crystal & space group & theory & remark & enthalpy of formation [eV atom⁻¹] & experiment \\
\hline
Li2 Mg1 Se4 Zr1 & No. 10 & TM & - & -1.35 & - \\
N4 Nb1 Zr4 & No. 87 & BLYP & doubtful: it includes the strain energy of another functional's geometry & -1.44 & - \\
Ca4 Po3 Te1 & No. 221 & PBEsol & - & -1.44 & - \\
CoCu4Al5 & C2/m & SevenNet-0 (machine-learned potential) & - & -0.29 & - \\
Al3 Fe1 Mn2 & No. 123 & r2SCAN & doubtful: it includes the strain energy of another functional's geometry & -0.23 & - \\
ordered PbS0.25Se0.5Te0.25 & No. 160 & HSE06 & - & -0.55 & - \\
Ni1 Sn5 Y3 & No. 189 & PBEsol & - & -0.63 & - \\
Hf2Zr2CoRuSi4 & Cm & MACE-MPA-0 (machine-learned potential) & - & -0.90 & - \\
ordered Au2C3Se1.5S1.5 & No. 1 & r2SCAN & doubtful: it includes the strain energy of another functional's geometry & 0.12 & - \\
Ti5Co4Cu & P4/mmm & PET-OMat-S (machine-learned potential) & - & -0.33 & - \\
ordered Zn0.875Hg0.125Se0.25Te0.5S0.25 & No. 1 & r2SCAN & doubtful: it includes the strain energy of another functional's geometry & -0.62 & - \\
Al1 Cu1 Ni2 & No. 166 & PBEsol & - & -0.07 & Al1 Cu1 Ni2 (alloy, Pm-3m): formation enthalpy = -155.6 kJ/mol (high-temperature direct reaction calorimetry) \\
Bi2 F12 Zn1 & No. 2 & r2SCAN+D3(BJ)+SOC & - & -2.05 & - \\
Hf1 Mo4 N8 W3 & No. 6 & HSE06 & - & -0.43 & - \\
FeCoSn4 & I422 & LDA & doubtful: it includes the strain energy of another functional's geometry & 0.06 & - \\
Zr5SeS3 & Cm & MACE-MPA-0 (machine-learned potential) & - & -1.25 & - \\
Ti2Cr2C3 & C2/m & OFR2 & doubtful: it includes the strain energy of another functional's geometry & -0.61 & - \\
HfTaW2Si2 & Fmm2 & PET-OMAD-S (machine-learned potential) & - & -0.44 & - \\
Sr2MnTeO6 & I4/m & r2SCAN & not the ground state & -2.33 & - \\
LaTlSeTe & R3m & PET-MAD-S 1.6 (machine-learned potential) & - & -1.52 & - \\
Rb2InBiI6 & Fm-3m & PBEsol & - & -1.04 & - \\
Br1 C1 Cl1 Y2 & No. 1 & PET-MAD-S 1.6+D3(BJ) (machine-learned potential) & - & -1.80 & - \\
Sr2Pt2GaAl & Ibam & PET-OMAD-S (machine-learned potential) & - & -0.81 & - \\
C4 Nb1 Ta4 & No. 87 & rMS-RPBEl & doubtful: it includes the strain energy of another functional's geometry & -0.63 & - \\